| compound | space group | observed | functional | result |
|---|---|---|---|---|
| La1 Nb1 O8 Si2 | No. 119 | - | MACE-MPA-0 (machine-learned potential) | G_Hill 54.73 GPa; aggregate Young's modulus Y (VRH) 147.6 GPa; elastic constant C11 268.5 GPa; elastic constant C12 46.76 GPa; elastic constant C13 123.0 GPa; elastic constant C33 417.1 GPa |
| indium aluminum oxide InAlO3 | No. 8 | - | DFT-PBEsol | G_Hill 51.10 GPa; aggregate Young's modulus Y (VRH) 139.6 GPa; highest Gamma-point phonon wavenumber of the calculated cell 768.8 cm-1; hole conductivity effective mass (directional harmonic mean) 2.755 mₑ |
| Ge4 Pb1 Si1 Ta2 | No. 111 | - | PET-OMat-S (machine-learned potential) | G_Hill 9.44 GPa; aggregate Young's modulus Y (VRH) 26.98 GPa; highest Gamma-point phonon wavenumber of the calculated cell 334.2 cm-1 |
| 3C-SiC | No. 216 | shear modulus = 186 GPa (β), Young's modulus = 448 GPa, C11 = 390 GPa (cubic), C12 = 142 GPa (cubic), C44 = 252 GPa (β (zincblende)), Poisson's ratio = 0.14 (3C (β)) | DFT-PBE | G_Hill 187.0 GPa; aggregate Young's modulus Y (VRH) 433.7 GPa; elastic constant C11 383.7 GPa; elastic constant C12 126.8 GPa; elastic constant C44 240.6 GPa; Poisson's ratio (Hill) 0.160 |
| C1 Hf1 N2 Ti2 | No. 44 | - | PET-OMat-S (machine-learned potential) | G_Hill 162.4 GPa; aggregate Young's modulus Y (VRH) 400.7 GPa; Poisson's ratio (Hill) 0.234; isotropic aggregate V_P 7.555 km s⁻¹; polycrystalline transverse sound velocity 4.452 km s⁻¹; θ_D^el 668.3 K |
| Al2 I2 P2 Zn1 | No. 42 | - | PET-MAD-S 1.6+D3(BJ) (machine-learned potential) | G_Hill 16.15 GPa; aggregate Young's modulus Y (VRH) 39.73 GPa; Poisson's ratio (Hill) 0.230 |
| In6 S3 Se2 Te1 | No. 8 | - | PET-MAD-S 1.6+D3(BJ) (machine-learned potential) | G_Hill 15.24 GPa; aggregate Young's modulus Y (VRH) 38.96 GPa; highest Gamma-point phonon wavenumber of the calculated cell 283.4 cm-1; ΔH_mix relative to In2SeS (R3m) and In2TeS (R3m) -0.567 meV per atom; Poisson's ratio (Hill) 0.279 |
| ordered InGa0.5Al0.5BAs3 | No. 8 | - | PET-MAD-S 1.6 (machine-learned potential) | G_Hill 46.53 GPa; aggregate Young's modulus Y (VRH) 115.7 GPa; highest Gamma-point phonon wavenumber of the calculated cell 619.5 cm-1; ΔH_mix relative to In2Ga3AlAs6 (Cm) and In2B3AlAs6 (Cm) -6.681 meV per atom |